DFT results

crystal & space group & system & method & remark & ΔE$_f$ [eV per atom] & experiment \\
\hline
yttrium scandium aluminum nitride YSc$_2$AlN$_4$ & Pmmm & - & LDA & - & -1.95 & - \\
gallium selenide GaSe & P$\bar{6}$m2 & free-standing 2D crystal, 1L & LDA & doubtful: it includes the strain energy of another functional's geometry & -0.52 & - \\
Cs2SiF6 & Fm-3m & - & AM05 & doubtful: it includes the strain energy of another functional's geometry & -3.15 & formation enthalpy -2801 kJ/mol (298 K) \\
tantalum niobium carbide Ta$_2$NbC$_3$ & P$\bar{3}$m1 & - & PET-MAD-S 1.6 (machine-learned potential) & - & -0.72 & - \\
titanium tin sulfide TiSnS$_4$ & C2/m & free-standing 2D crystal, 1L & PBE+D3(BJ) & - & -0.80 & - \\
hafnium zirconium titanium nitride HfZr$_2$Ti$_3$N$_6$ & C2/m & - & r2SCAN & - & -1.93 & - \\
HfMoZrTiO$_8$ & P2 & - & PBEsol & - & -2.97 & - \\
NaLiCu$_2$Hf$_4$Se$_{10}$ & Amm2 & - & r2SCAN & doubtful: it includes the strain energy of another functional's geometry & -1.32 & - \\
sodium cadmium chloride Na$_2$CdCl$_4$ & Pbam & - & PW91 & doubtful: it includes the strain energy of another functional's geometry & -1.55 & - \\
Zn2Cd2SSeTe2 & No. 25 & - & MACE-MPA-0 (machine-learned potential) & - & -0.55 & - \\
niobium tungsten ruthenium nitride Nb$_2$WRuN$_3$ & Imm2 & - & PET-MAD-S 1.6 (machine-learned potential) & - & -0.55 & - \\
In$_2$AlGaP$_3$As & Pm & - & MACE-MPA-0+D3(BJ) (machine-learned potential) & - & -0.28 & - \\
MnBi$_2$S$_2$Te$_2$ & R3m & - & rev-vdW-DF2 & - & -0.29 & - \\
Ba2IrO4 & I4/mmm & - & LDA & - & -2.32 & - \\
L10 AuCu & P4/mmm & - & PBE & - & -0.06 & formation enthalpy -18 kJ/mol, or -0.0932 eV per atom (at 320 K, by liquid tin solution calorimetry) \\
zinc cadmium vanadium oxide ZnCdV$_2$O$_7$ & C2 & - & PBE & doubtful: it includes the strain energy of another functional's geometry & -1.93 & - \\
tungsten molybdenum silicide W$_2$MoSi$_6$ & C2/m & - & optB86b-vdW & doubtful: it includes the strain energy of another functional's geometry & -0.37 & - \\
Ge2STe & Cm & - & MACE-MPA-0 (machine-learned potential) & - & -0.14 & - \\
scandium indium aluminum nitride ScInAl$_2$N$_4$ & Pm & - & RPBE & doubtful: it includes the strain energy of another functional's geometry & -0.89 & - \\
Na$_3$Y$_3$Se$_2$S$_4$ & P$\bar{1}$ & - & PBEsol & - & -1.84 & - \\
Ca12N4AsP3 & Pm & - & PET-MAD-S 1.6 (machine-learned potential) & - & -1.26 & - \\
CuPt-ordered GaAlAs$_2$ & - & - & rSCAN & doubtful: it includes the strain energy of another functional's geometry & -0.55 & - \\
WMoS$_3$Se & Cm & - & rev-vdW-DF2 & doubtful: it includes the strain energy of another functional's geometry & -0.91 & - \\
indium gallium aluminum arsenide In$_2$Ga$_3$AlAs$_6$ & C2 & - & PBE & - & -0.32 & - \\